First-principles data

Crystal, Symmetry, System, Method, Remark, Result, experiment
CuRh3Al4, Im-3m, -, HSE06, -, density of states within about 0.4 eV of the Fermi level 0.341 states/eV per atom; highest zone-centre vibration of the computed cell 331.3 cm⁻¹, -
Zr₂S, #164, -, r2SCAN, -, formation energy -1.27 eV/atom, -
YAu, Cmcm, -, SCAN+rVV10, -, volume 23.2 Å³/atom, YAu (Pm-3m): volume 22.54 Å³/atom (diffraction)
SnSi₆C, #6, -1.5% biaxial strain parallel to (100), r2SCAN+rVV10, -, volume 18.0 Å³/atom, -
BeAgVO₄, #82, -, PBEsol, -, shear modulus (Hill average) 29.22 GPa; Young's modulus (Hill average) 78.03 GPa; elastic constant C11 126.1 GPa; elastic constant C12 59.87 GPa; elastic constant C13 60.02 GPa, -
ZrPd2Au, I4/mmm, -, PBEsol, without LO-TO splitting, highest zone-center phonon frequency 182 cm-1, -
Zr4AuIn, P2/m, -, optB88-vdW, -, calculated band gap 0.00 eV, -
NbAg₄, #87, -2% biaxial strain parallel to (001), LAK, -, density of states within about 0.2 eV of the Fermi level 0.806 states/eV per atom, -